{"compound": "Pb2CGe", "space_group": "P-4m2", "system": "+2.25% shear strain between [001] and [100]", "method": "LDA", "mean density of states in a window of roughly ±0.2 eV centred on EF [states/eV per atom]": 0.305, "energy difference ΔE with respect to the unstrained lattice [meV atom⁻¹]": 0.985, "τ_shear [GPa]": 0.572}
{"compound": "MoW6Ta", "space_group": "No. 166", "system": "+6.75% shear deformation between [0001] and [1-100]", "method": "PBEsol", "mean density of states in a window of roughly ±0.2 eV centred on EF [states/eV per atom]": 0.417, "energy difference ΔE with respect to the unstrained lattice [meV atom⁻¹]": 34.69, "τ_shear [GPa]": 10.28}
{"compound": "TiSi2C2Sn", "space_group": "No. 156", "method": "PBE", "mean density of states in a window of roughly ±0.2 eV centred on EF [states/eV per atom]": 0.412, "largest local magnetic moment (spin contribution) [Bohr magnetons]": 0.273}
{"compound": "Au3Sb2Sn", "space_group": "Cmmm", "method": "PBE", "mean density of states in a window of roughly ±0.2 eV centred on EF [states/eV per atom]": 0.455}
{"compound": "Al4CuRh", "space_group": "No. 65", "system": "external pressure of 15 GPa", "method": "vdW-DF-C09", "mean density of states in a window of roughly ±0.2 eV centred on EF [states/eV per atom]": 0.373}
{"compound": "beta1-ZnNi", "method": "PBE", "mean density of states in a window of roughly ±0.2 eV centred on EF [states/eV per atom]": 0.310, "mean magnitude of the group velocity on the Fermi surface [10⁵ m/s]": 7.324}
{"compound": "Ag3Au", "space_group": "No. 65", "system": "uniaxial [001] strain of +3%, laterally clamped", "method": "rSCAN", "mean density of states in a window of roughly ±0.2 eV centred on EF [states/eV per atom]": 0.271}
{"compound": "CoSc3C4", "space_group": "No. 71", "system": "uniaxial strain ∥ [100]: -3%", "method": "LDA", "mean density of states in a window of roughly ±0.2 eV centred on EF [states/eV per atom]": 0.403, "energy difference ΔE with respect to the unstrained lattice [meV atom⁻¹]": 8.143, "σ (uniaxial, tension positive) [GPa]": -8.159}
{"compound": "A15 niobium stannide", "space_group": "No. 223", "method": "PBEsol", "mean density of states in a window of roughly ±0.2 eV centred on EF [states/eV per atom]": 1.444}
{"compound": "TaMoS4", "space_group": "No. 187", "method": "LDA", "mean density of states in a window of roughly ±0.2 eV centred on EF [states/eV per atom]": 0.395}
{"compound": "Li2F", "space_group": "No. 164", "system": "uniaxial strain ∥ [11-20]: +1.6%", "method": "PBEsol", "remark": "doubtful", "mean density of states in a window of roughly ±0.2 eV centred on EF [states/eV per atom]": 0.136}
{"compound": "NiCo2MnB2", "space_group": "No. 8", "method": "BLYP", "mean density of states in a window of roughly ±0.2 eV centred on EF [states/eV per atom]": 0.998, "electron spin polarization in an energy window around EF [%]": -23.38, "largest local magnetic moment (spin contribution) [Bohr magnetons]": 1.972}
{"compound": "NiCo3Mn", "space_group": "No. 160", "system": "external pressure of 6 GPa", "method": "AM05", "mean density of states in a window of roughly ±0.2 eV centred on EF [states/eV per atom]": 1.367, "electron spin polarization in an energy window around EF [%]": -18.35, "largest local magnetic moment (spin contribution) [Bohr magnetons]": 1.493}
{"compound": "Co4Fe3", "space_group": "No. 166", "method": "optB88-vdW", "mean density of states in a window of roughly ±0.2 eV centred on EF [states/eV per atom]": 1.548}
{"compound": "Sn4Au2NiPd", "space_group": "No. 164", "system": "+2.4% (0001) biaxial strain", "method": "PBEsol", "mean density of states in a window of roughly ±0.2 eV centred on EF [states/eV per atom]": 0.455, "energy difference ΔE with respect to the unstrained lattice [meV atom⁻¹]": 9.745, "half-trace of the in-plane stress tensor (compression negative) [GPa]": 3.323}
{"compound": "Sn2STe", "space_group": "No. 6", "system": "keeping the Ge2STe lattice", "method": "LDA", "mean density of states in a window of roughly ±0.2 eV centred on EF [states/eV per atom]": 0.180}
{"compound": "Ti2Ni", "space_group": "No. 225", "method": "r²SCAN", "mean density of states in a window of roughly ±0.2 eV centred on EF [states/eV per atom]": 1.580}
{"compound": "NbW2S5Se", "system": "sheet, +3% uniaxial strain along a shortest lattice vector, other dimensions held", "method": "GFN1-xTB (tight binding)", "mean density of states in a window of roughly ±0.2 eV centred on EF [states/eV per atom]": 0.600, "energy difference ΔE with respect to the unstrained lattice [meV atom⁻¹]": 6.897, "uniaxial membrane stress (negative in compression) [N/m]": 2.449}
{"compound": "WNbS4", "space_group": "P-6m2", "method": "PBE+D3(BJ)", "mean density of states in a window of roughly ±0.2 eV centred on EF [states/eV per atom]": 0.421}
{"compound": "MoC (molybdenum monocarbide)", "space_group": "No. 216", "method": "r²SCAN", "mean density of states in a window of roughly ±0.2 eV centred on EF [states/eV per atom]": 0.574, "mean magnitude of the group velocity on the Fermi surface [10⁵ m/s]": 4.122}
{"compound": "CoNi2Cu3", "space_group": "Cm", "method": "LDA", "mean density of states in a window of roughly ±0.2 eV centred on EF [states/eV per atom]": 1.390, "electron spin polarization in an energy window around EF [%]": -71.98, "largest local magnetic moment (spin contribution) [Bohr magnetons]": 1.473}
{"compound": "Pt2GeSi", "space_group": "No. 26", "system": "+3.38% shear deformation between [001] and [100]", "method": "PBEsol", "mean density of states in a window of roughly ±0.2 eV centred on EF [states/eV per atom]": 0.235, "energy difference ΔE with respect to the unstrained lattice [meV atom⁻¹]": 3.303, "τ_shear [GPa]": 2.006}
{"compound": "WC (tungsten carbide)", "space_group": "No. 186", "method": "RPBE", "mean density of states in a window of roughly ±0.2 eV centred on EF [states/eV per atom]": 0.233}
{"compound": "B8 FeO", "space_group": "P63/mmc", "system": "+3% uniaxial strain along [11-20]", "method": "PBE", "mean density of states in a window of roughly ±0.2 eV centred on EF [states/eV per atom]": 0.824, "mean magnitude of the group velocity on the Fermi surface [10⁵ m/s]": 1.901, "largest local magnetic moment (spin contribution) [Bohr magnetons]": 3.194, "energy difference ΔE with respect to the unstrained lattice [meV atom⁻¹]": 3.037, "σ (uniaxial, tension positive) [GPa]": 3.397, "measured": "FeO (Fm-3m): ordered moment 4.03 μB (for Fe, for the composition Fe₀.₉₉O, at 8 K, by neutron diffraction, on a powder)"}